Simulation summary

## BaSrCdTeO6 (Cm)
DFT-r2SCAN results
remark: without LO-TO splitting
highest zone-center phonon: 720 cm⁻¹

## HfSiO4 (I41/amd, #141), (110) plane strained biaxially by +1%
SevenNet-l3i5 (machine-learned potential) results
lowest optical phonon at the zone centre (negative if imaginary): 133.2 cm⁻¹

## Rb2KTeH (P4/mmm, #123)
DFT-PBEsol results
elastic constant C13: 7.55 GPa
elastic constant C33: 32.52 GPa
elastic constant C44: 11.46 GPa
Poisson's ratio (Hill average): 0.207
longitudinal speed of sound in a polycrystal: 2.973 km/s
transverse speed of sound in a polycrystal: 1.807 km/s

## Mg4IrNiIn2 (P-6m2, #187)
DFT-PBEsol results
density of states within about 0.2 eV of the Fermi level: 0.541 states/eV per atom
shear modulus (Hill average): 30.51 GPa
Young's modulus (Hill average): 81.46 GPa
elastic constant C11: 147.2 GPa
elastic constant C12: 94.80 GPa
elastic constant C13: 37.98 GPa

## ordered AlP0.6As0.4 (I-4m2, #119)
DFT (LDA) results
volume: 20.9 Å³ per atom

## ZnTe (F-43m, #216), ε_[111] = -1.6%, uniaxial
DFT-r2SCAN results
remark: without LO-TO splitting
highest zone-center phonon: 181 cm⁻¹
measured: unstrained ZnTe (zinc blende, F-43m): highest zone-centre phonon 177 cm⁻¹ (single crystal, 300 K, off-resonance Raman)

## LaMg4Ge3 (P4/mmm, #123), in the unit cell of SrMg4Ge3
MS1 results
calculated band gap: 0.00 eV

## Ca2PdInN (P4/mmm, #123)
DFT-PBEsol results
formation energy: -0.52 eV per atom

## FrFeF6 (R-3, #148)
HISS results
calculated band gap: 4.94 eV

## CsRbBi2S4 (C2), +3.6% shear strain between [100] and [010]
DFT-HSE06 results
lowest optical phonon at the zone centre (negative if imaginary): 35.19 cm⁻¹

## Ti3CN2 (Cm, #8)
DFT-PBEsol results
lowest optical phonon at the zone centre (negative if imaginary): 163.5 cm⁻¹

## Pt2SSe (P-4m2), -2% uniaxial strain along [110]
PET-OMAD-S (machine-learned potential) results
remark: without LO-TO splitting
highest zone-center phonon: 419 cm⁻¹

## N (P63/mmc, #194)
HSE06+D3 results
lowest optical phonon at the zone centre (negative if imaginary): -38.78 cm⁻¹

## BeCuP (R-3m)
PET-OMAD-S (machine-learned potential) results
lowest optical phonon at the zone centre (negative if imaginary): 43.92 cm⁻¹
mean lattice thermal conductivity at 300 K: 3.396 W/(m K)
lattice thermal conductivity across the c axis at 300 K: 3.711 W/(m K)
lattice thermal conductivity along the c axis at 300 K: 2.767 W/(m K)
mean lattice thermal conductivity at 300 K with a single isotope of each element: 3.408 W/(m K)

## Cs3Rb2AgSb2 (R-3m, #166)
DFT-r2SCAN results
static dielectric constant: 12.6

## CsLi2SbBr6 (R-3, #148)
r2SCAN+D3(BJ) results
electron effective mass: 0.86 electron masses

## Rb2CaMgSb2 (P-4m2)
DFT-r2SCAN results
calculated smallest direct gap: 1.675 eV

## beta-Ga2O3 (C2/m), +2.4% biaxial strain in the (100) plane
GFN1-xTB (tight binding) results
volume: 11.4 Å³ per atom
measured: unstrained Ga2O3 (C2/m): volume 10.44 Å³/atom (273 K, diffraction)

## Ca6PtAg (Amm2, #38)
DFT-HSE06 results
remark: without LO-TO splitting
highest zone-center phonon: 187 cm⁻¹

## SrMgO2 (P4/nmm)
SevenNet-l3i5 (machine-learned potential) results
lowest optical phonon at the zone centre (negative if imaginary): 68.06 cm⁻¹

## Ta2VMnCo2 (C2/m)
rVV10 results
magnetic moment: 0.22 μB per atom

## ordered W0.5Mo0.5S1.75Se0.25 (P3m1, #156), (0001) plane strained biaxially by +0.75%
r2SCAN+D3(BJ) results
energy relative to the unstrained cell: 1.849 meV/atom
mean in-plane stress, positive in tension: 2.141 GPa

## ordered Ga0.6Al0.4As0.2Sb0.8 (Imm2, #44)
DFT-PBEsol results
lowest optical phonon at the zone centre (negative if imaginary): 44.37 cm⁻¹

## Zr3GeO8 (Pmmm, #47)
r2SCAN+D3(BJ) results
electron effective mass: 0.39 electron masses

## ordered Cs0.5Rb0.5LiS (P4mm, #99)
DFT-PBEsol results
remark: without LO-TO splitting
highest zone-center phonon: 388 cm⁻¹

## Mn2OSe (P3m1, #156), at a pressure of 1 GPa
N12 results
volume: 12.8 Å³ per atom

## ordered Cd0.2Zn0.8Se0.4Te0.6 (R3m, #160)
DFT-r2SCAN results
density: 5.537 g/cm³
mean distance to the nearest neighbour: 2.552 Å
lattice constant a: 4.265 Å
lattice constant c: 52.23 Å
mean distance from the Se site to its 4 nearest neighbours: 2.563 Å

## chalcopyrite AgGaSe2, ε_[110] = +2.4%, uniaxial
PET-OMAD-S+D3(BJ) (machine-learned potential) results
remark: without LO-TO splitting
highest zone-center phonon: 249 cm⁻¹
measured: unstrained AgGaSe2 (I-42d): highest zone-centre phonon 252 cm⁻¹ (by infrared spectroscopy)

## PtGe (Imm2, #44)
DFT-r2SCAN results
density of states within about 0.4 eV of the Fermi level: 0.418 states/eV per atom
highest zone-centre vibration of the computed cell: 271.1 cm⁻¹

## ordered Zr0.25Ti0.75Si (Cm, #8), +2% [100] uniaxial strain, lateral dimensions fixed
DFT-PBEsol results
calculated band gap: 0.00 eV

## ordered LiMg0.5Hg0.5F3 (R3, #146), ε_[0001] = +3%, uniaxial
DFT-PBEsol results
volume: 11.4 Å³ per atom

## α-GaN
PET-MAD-S 1.6 (machine-learned potential) results
volume: 11.4 Å³ per atom
measured: volume 11.52 Å³/atom (diffraction)